{"compound": "monoclinic Ge1 Hf1 Si3 Ti1", "space_group": "C2", "system": "under uniaxial strain of -0.5% in the [100] direction", "method": "DFT (PBEsol)", "length of lattice vector a [angstrom]": 4.913, "lattice constant b [angstrom]": 8.447, "lattice parameter c [angstrom]": 5.020, "crystallographic density Dx [g cm⁻³]": 7.000, "average nearest-neighbour interatomic distance [angstrom]": 2.595, "smallest first-neighbour distance of germanium [angstrom]": 2.590}
{"compound": "LiGaSiO4", "space_group": "C2/m", "system": "at 4 GPa", "lab value": "LiGaSiO4 (R3) at ambient pressure: volume = 11.64 Å³/atom (diffraction)", "method": "DFT (PBEsol)", "average volume per atom [Å3/atom]": 9.2}